formula  space group  system  lab value  functional  result
PbSnSTe  P2_1/m, #11  -  -  PET-OMAD-S (machine-learned potential)  lowest optical phonon at the zone centre (negative if imaginary) 37.44 cm⁻¹
C6H8I4Hg2N2  P-1  -  -  rVV10  lowest optical phonon at the zone centre (negative if imaginary) 15.44 cm⁻¹
LiZrCoSi  F-43m, #216  -  -  PBEsol  lowest optical phonon at the zone centre (negative if imaginary) 229.0 cm⁻¹; mean electronic relative permittivity 19.69; long-wavelength refractive index (mean over directions) 4.437; birefringence (extraordinary less ordinary index) 0.000
NiWSb2  P6_3/mmc, #194  -  -  PBEsol  lowest optical phonon at the zone centre (negative if imaginary) 76.36 cm⁻¹
Sr3Mg4Y  P4/mmm, #123  -  -  r2SCAN  lowest optical phonon at the zone centre (negative if imaginary) 54.63 cm⁻¹
SrCuOF  P4/nmm  -  -  r2SCAN+D3(BJ)  lowest optical phonon at the zone centre (negative if imaginary) -261.2 cm⁻¹
Hf4CoSe8  C2/m, #12  -  -  PET-OMat-S (machine-learned potential)  lowest optical phonon at the zone centre (negative if imaginary) 67.41 cm⁻¹
MgSc2SiSe6  R-3, #148  -  -  PBEsol  lowest optical phonon at the zone centre (negative if imaginary) 74.83 cm⁻¹
Mg3Y2Co2  Cmmm, #65  -  -  PBEsol  lowest optical phonon at the zone centre (negative if imaginary) 94.36 cm⁻¹
MgCoPt2B  P4/mmm, #123  -  -  HSE06  lowest optical phonon at the zone centre (negative if imaginary) 65.64 cm⁻¹
In4Sb2Se9  Cm, #8  -  -  PET-OMAD-S+D3(BJ) (machine-learned potential)  lowest optical phonon at the zone centre (negative if imaginary) 42.12 cm⁻¹
Zn2Hg2SSe3  P3m1, #156  -  -  PBEsol  lowest optical phonon at the zone centre (negative if imaginary) 23.71 cm⁻¹
Cd2AsN3  Cmc2_1, #36  -  -  MACE-MPA-0 (machine-learned potential)  lowest optical phonon at the zone centre (negative if imaginary) 75.14 cm⁻¹
Ca4AuCu3  Pmm2, #25  -  -  PET-OMat-S (machine-learned potential)  lowest optical phonon at the zone centre (negative if imaginary) 51.14 cm⁻¹
HfZrCo2Ni2Zn2  P-4m2, #115  -  -  SevenNet-l3i5 (machine-learned potential)  lowest optical phonon at the zone centre (negative if imaginary) -47.31 cm⁻¹
LaBaO2Br  I4mm, #107  -  -  SevenNet-l3i5+D3(BJ) (machine-learned potential)  lowest optical phonon at the zone centre (negative if imaginary) 44.22 cm⁻¹
HfTiN  P4/nmm, #129  -  -  PBEsol  lowest optical phonon at the zone centre (negative if imaginary) 128.6 cm⁻¹
SnSi3CGe3  P3m1, #156  -  -  GFN1-xTB (tight binding)  lowest optical phonon at the zone centre (negative if imaginary) 48.71 cm⁻¹
Mn7Ge  Fm-3m, #225  -  -  PET-OMat-S (machine-learned potential)  lowest optical phonon at the zone centre (negative if imaginary) 94.15 cm⁻¹
NaAg2VS3Se  Cm, #8  -  -  r2SCAN  lowest optical phonon at the zone centre (negative if imaginary) 34.28 cm⁻¹
ScHfBi  I4/mmm, #139  -  -  PET-OMAD-S (machine-learned potential)  lowest optical phonon at the zone centre (negative if imaginary) 64.57 cm⁻¹
alpha-gallium sesquioxide  -  -  electronic permittivity = 3.69 (α, corundum); Ga2O3 (R-3c): refractive index = 2.01 (film, 269 nm, at 633 nm, spectroscopic ellipsometry)  PBEsol  lowest optical phonon at the zone centre (negative if imaginary) 150.9 cm⁻¹; mean electronic relative permittivity 4.372; long-wavelength refractive index (mean over directions) 2.091; birefringence (extraordinary less ordinary index) -0.030
NbRu5Ge4  P4/mmm, #123  -  -  PET-OMat-S (machine-learned potential)  lowest optical phonon at the zone centre (negative if imaginary) 38.77 cm⁻¹
stannous selenide  -  freestanding sheet, isotropic in-plane strain of +6%  -  PBEsol  lowest optical phonon at the zone centre (negative if imaginary) 45.87 cm⁻¹
calcium titanium sulfide  Pm-3m, #221  -  -  SevenNet-l3i5 (machine-learned potential)  lowest optical phonon at the zone centre (negative if imaginary) -98.31 cm⁻¹
CaCuAs  I4_1md, #109  -  -  MACE-MPA-0 (machine-learned potential)  lowest optical phonon at the zone centre (negative if imaginary) 80.15 cm⁻¹
In5P4As  R-3m, #166  -  -  MACE-MPA-0 (machine-learned potential)  lowest optical phonon at the zone centre (negative if imaginary) 47.09 cm⁻¹
HgCd2S2Se  I4mm  -  -  MACE-MPA-0 (machine-learned potential)  lowest optical phonon at the zone centre (negative if imaginary) 32.39 cm⁻¹
GaBPAs  R3m, #160  +2.4% isotropic strain within the (0001) plane  -  PBEsol  lowest optical phonon at the zone centre (negative if imaginary) 97.43 cm⁻¹
LaRuCrSi2  I-4m2, #119  -  -  PBEsol  lowest optical phonon at the zone centre (negative if imaginary) 137.7 cm⁻¹
BNH2  P4_32_12, #96  at 0.5 GPa  -  rVV10  lowest optical phonon at the zone centre (negative if imaginary) 53.45 cm⁻¹
YAg  Cmcm  -  -  HSE12s  lowest optical phonon at the zone centre (negative if imaginary) 86.54 cm⁻¹